Crystal & Space group & Case & Functional & Remark & Result & measured \\
\hline
MnZn$_{2}$S$_{3}$ & Cc & - & DFT-r2SCAN & - & Zn RMS displacement per axis at 298 K 0.108 Å; Mn RMS displacement per axis at 298 K 0.109 Å; S RMS displacement per axis at 298 K 0.097 Å & - \\
magnesite (magnesium carbonate) & - & Cu$_\text{i}$, in the growth that favours it most & r2SCAN with HSE06 band edges & further charges may be stable & formation energy at the VBM for charge state +2 -0.61 eV & - \\
Co$_{6}$Mn$_{5}$Mo & Immm & - & r2SCAN + SOC & - & magnetocrystalline anisotropy K 0.11 MJ/m³; E$_{MCA}$ 0.0089 meV per magnetic atom; magnetocrystalline anisotropy field μ₀H_A 0.15 T; κ (magnetic hardness) 0.20; theoretical (BH)_max 200 kJ/m³ & - \\
RhMgY$_{2}$O$_{6}$ & P2$_{1}$/c & - & r2SCAN shifted to the HSE06 gap & - & absorption coefficient at 589 nm from direct transitions 32 per μm & - \\
HgIn & R-3m & - & DFT-r2SCAN & - & principal EFG component V$_{zz}$ at the Hg site -19.1 ×10²¹ V/m²; quadrupole asymmetry parameter for mercury 0.00; Hg NQCC (absolute value) 179 MHz; highest ν$_{NQR}$(Hg) 89.5 MHz & - \\
AlAuSr$_{2}$ & P2$_{1}$/m & - & DFT-r2SCAN & - & principal EFG component V$_{zz}$ at the Au site -23.3 ×10²¹ V/m²; quadrupole asymmetry parameter for gold 0.06; Au NQCC (absolute value) 308 MHz; highest ν$_{NQR}$(Au) 154 MHz & - \\
amorphous Zr62Cu38 & - & - & DFT-r2SCAN & a learned potential made the glass; the density missed its lab check & tensile modulus 57.256 GPa; mean coordination by solid-angle shells 12.140; mean bond length by solid-angle shells 3.023 Å & - \\
Mn2SnS4 & Cmmm & - & DFT-r2SCAN & - & antiferromagnetic-to-paramagnetic transition temperature 173 K; magnetic transition temperature from mean-field theory (MFT) 239 K; Θ$_{CW}$ -336 K; bandwidth of the spin-wave dispersion 29 meV; maximum spin-wave velocity 13 km/s & Néel temperature 152 K (by magnetic measurements) \\
Tl2MgPaSe4 & P2/m & - & r2SCAN+rVV10 & - & average volume per atom 28.0 Å³ per atom & - \\
ferroelectric orthorhombic hafnium oxide & - & Ru$_\text{Hf}$ & r2SCAN with HSE06 band edges & - & double acceptor level (-/2-) above E$_{v}$ 3.90 eV; double acceptor level (-/2-) below E$_{c}$ 2.18 eV; transition level (2-/4-) above E$_{v}$ 4.68 eV; transition level (2-/4-) below E$_{c}$ 1.40 eV & - \\
Pt$_{5}$Pd$_{2}$Rh$_{5}$ & C2/m & - & r2SCAN + SOC & - & orbital magnetic moment of palladium with spins along the b axis 0.018 μB; orbital magnetic moment of palladium with spins along [1 0 −0.05] 0.024 μB & - \\
HgCa$_{2}$Br$_{6}$ & C2/m & - & r2SCAN+rVV10 & - & Hg NQCC (absolute value) 26.8 MHz; highest ν$_{NQR}$(Hg) 13.6 MHz & - \\
Ba8RhPtAg2 & P2/m & - & DFT-r2SCAN & - & principal EFG component V$_{zz}$ at the Pt site -9.15 ×10²¹ V/m²; quadrupole asymmetry parameter for platinum 0.28 & - \\
La8Au2Si & C2/m & - & DFT-r2SCAN & - & principal EFG component V$_{zz}$ at the Au site 15.0 ×10²¹ V/m²; quadrupole asymmetry parameter for gold 0.66; Au NQCC (absolute value) 199 MHz; highest ν$_{NQR}$(Au) 106 MHz; quadrupole asymmetry parameter for silicon 0.20 & - \\
TiMnTe$_{3}$ & R$\bar{3}$ & - & r2SCAN + SOC & - & magnetocrystalline anisotropy K 0.082 MJ/m³; E$_{MCA}$ 0.067 meV per magnetic atom & - \\
C20H18N2O8 & P-1 & - & r2SCAN+rVV10 shifted to the HSE06 gap & - & Abbe number (ν$_{d}$) 9.6 & - \\
BaAu$_{2}$S$_{4}$O$_{16}$ & C2/m & - & DFT-r2SCAN & - & rms displacement u$_{rms}$ of S along [100] at T = 298 K 0.153 Å; rms displacement of S along the b axis at 298 K 0.098 Å; rms displacement of S along c at 298 K 0.144 Å; rms displacement u$_{rms}$ of O along [100] at T = 298 K 0.169 Å; rms displacement of O along the b axis at 298 K 0.127 Å; rms displacement of O along c at 298 K 0.165 Å & - \\
RuMn$_{2}$Si & F$\bar{4}$3m & - & DFT-r2SCAN & - & Mn RMS displacement per axis at 298 K 0.070 Å; Ru RMS displacement per axis at 298 K 0.072 Å; Si RMS displacement per axis at 298 K 0.076 Å & - \\
Y$_6$MnGa$_2$ & P$\bar{6}$2m, no. 189 & - & r2SCAN + SOC & - & Mn orbital moment for magnetization along the c axis 0.002 μB; orbital moment of Mn for a-axis magnetisation 0.005 μB & - \\
B2 CoTi & - & - & rVV10 & - & net spin moment 0.43 μB/atom & - \\
AlAu$_{2}$Sc & P6$_{3}$/mmc & 197Au Mössbauer resonance & DFT-r2SCAN & - & gold quadrupole splitting Δ -0.08 mm/s; principal EFG component V$_{zz}$ at the Au site -0.72 ×10²¹ V/m²; quadrupole asymmetry parameter for gold 0.00 & - \\
LaCrO4(OH) & P21/c & at 300 kelvin & DFT-r2SCAN & - & phonon frequency below which 90% of the heat is carried 195 cm^-1 & - \\
LiSbF6 & R-3 & interstitial H & DD-RSH-CAM & - & donor level (+/0) above E$_{v}$ 9.68 eV; donor level (+/0) below E$_{c}$ 2.96 eV; acceptor level (0/-) above E$_{v}$ 9.74 eV; acceptor level (0/-) below E$_{c}$ 2.90 eV & - \\
Au$_{6}$Sr$_{2}$Si & Fm$\bar{3}$m & - & DFT-r2SCAN & - & principal EFG component V$_{zz}$ at the Au site -17.7 ×10²¹ V/m²; quadrupole asymmetry parameter for gold 0.00; Au NQCC (absolute value) 234 MHz; highest ν$_{NQR}$(Au) 117 MHz & - \\